* VReS2Se2 (P3m1), on the lattice of TaReS2Se2: PBE+D3(BJ) electron spin polarization in an energy window around EF -19.13 %, maximum local spin moment 0.541 Bohr magnetons
* VSe2 (P-3m1): PBE+D3(BJ) (remark: not the ground state) electron spin polarization in an energy window around EF -2.57 %, maximum local spin moment 0.517 Bohr magnetons
* Au2 Ga1 Gd2 P1 (P-6m2, no. 187): GGA-PBEsol (remark: doubtful) electron spin polarization in an energy window around EF 29.52 %
* L21 ZnCo2Ge: GGA-PBE (remark: doubtful) electron spin polarization in an energy window around EF 15.21 %
* B2 C2 Ce1 (P4/mbm, no. 127): GGA-PBE electron spin polarization in an energy window around EF 58.82 %, maximum local spin moment 0.588 Bohr magnetons; vs experiment: ordered moment 1.5 μB (for Ce, 4.7 K, neutron powder diffraction)
* Bi1 Ce2 O2 (I4/mmm, no. 139), biaxial ε∥ = +1.5%, (100) plane: GGA-PBEsol electron spin polarization in an energy window around EF 88.28 %, maximum local spin moment 0.584 Bohr magnetons, strain energy 3.201 meV per atom, mean biaxial stress (tension positive) 1.588 GPa
* VAlO3 (R32), +0.5% biaxial strain in the (0001) plane: AM05 electron spin polarization in an energy window around EF 99.98 %, maximum local spin moment 1.825 Bohr magnetons
* Fe1 Ni1 O6 Sr2 (P4/mmm, no. 123), sheared by +3.38% between the [001] and [100] axes: rSCAN (remark: doubtful) electron spin polarization in an energy window around EF 4.98 %
* Cr2 Gd1 Ge2 (I4/mmm, no. 139): r²SCAN (remark: doubtful) electron spin polarization in an energy window around EF -3.90 %
* O6 Pb2 Ru1 Sn1 (P4/mmm, no. 123): WC electron spin polarization in an energy window around EF 9.96 %
* Bi2 Fe1 Mn1 O6 (R3, no. 146): GGA-PBE (remark: doubtful) electron spin polarization in an energy window around EF -85.57 %
* O6 Ru1 Sr2 Zr1 (P4/mmm, no. 123): RPBE electron spin polarization in an energy window around EF -62.11 %
* Fe4Co (Fmmm), -1% biaxial strain in the (001) plane: GGA-PBEsol electron spin polarization in an energy window around EF 8.15 %, maximum local spin moment 2.444 Bohr magnetons, strain energy 2.661 meV per atom, mean biaxial stress (tension positive) -4.047 GPa
* Mo2 Re1 S8 V1 (P-6m2, no. 187), biaxial ε∥ = +2%, (0001) plane: PBE+D3(BJ) (remark: doubtful) electron spin polarization in an energy window around EF 4.47 %
* Fe1 O6 Ru1 Sr2 (P4/mmm, no. 123): r²SCAN (remark: doubtful) electron spin polarization in an energy window around EF -18.66 %
* Co1 Fe1 Mn1 (I4mm, no. 107), +1% strain applied along the [100] axis: GGA-PBEsol (remark: doubtful) electron spin polarization in an energy window around EF 46.68 %
* O6 Ru1 Sn1 Sr2 (P4/mmm, no. 123), 8 GPa: r²SCAN (remark: not the ground state; doubtful) electron spin polarization in an energy window around EF -91.58 %, maximum local spin moment 1.441 Bohr magnetons
* Al2 Co1 Nb1 (P4/mmm, no. 123): GGA-PBEsol (remark: doubtful) electron spin polarization in an energy window around EF -18.65 %, maximum local spin moment 0.420 Bohr magnetons
* Pt3PdFe3 (R3), on the lattice of Co3PdFe3: GGA-PBEsol electron spin polarization in an energy window around EF -8.85 %, maximum local spin moment 2.464 Bohr magnetons
* ErZn5 (P6/mmm): GGA-PBEsol electron spin polarization in an energy window around EF -88.46 %, maximum local spin moment 2.416 Bohr magnetons
* cubic SRO: r²SCAN electron spin polarization in an energy window around EF -63.41 %
* VS2, sheet, +1.5% uniaxial strain in its plane, at right angles to a shortest lattice vector: GGA-PBEsol electron spin polarization in an energy window around EF -13.14 %, maximum local spin moment 0.702 Bohr magnetons, strain energy 1.813 meV per atom, uniaxial stress (tension positive) 1.433 N/m
* Co6PtMn (P4/mmm): GGA-PBEsol electron spin polarization in an energy window around EF -17.20 %
* Bi2 Dy1 F1 O4 (P4/mmm, no. 123): GGA-PBEsol electron spin polarization in an energy window around EF -98.80 %, maximum local spin moment 4.924 Bohr magnetons